Crystal  Space group  lab value  Theory  avg. mh* [m0]
CsPbI₃  Cmcm  -  r²SCAN+rVV10, averaged at 300 K  0.59
FeOCl-type HfNCl  -  -  r²SCAN+D4, averaged at 300 K  0.60
monoclinic NaSbS2  C2/c  -  r²SCAN+rVV10, averaged at 300 K  0.35
CsPbBr₃  Cmcm  CsPbBr3 (Pnma): hole mass = 0.24 m_e (single crystal, angle-resolved photoelectron spectroscopy)  r²SCAN+rVV10, averaged at 300 K  0.62
FeOCl-type TiNBr  -  -  r²SCAN+D4, averaged at 300 K  0.40
KSbS2  R-3m  -  r²SCAN+rVV10, averaged at 300 K  1.32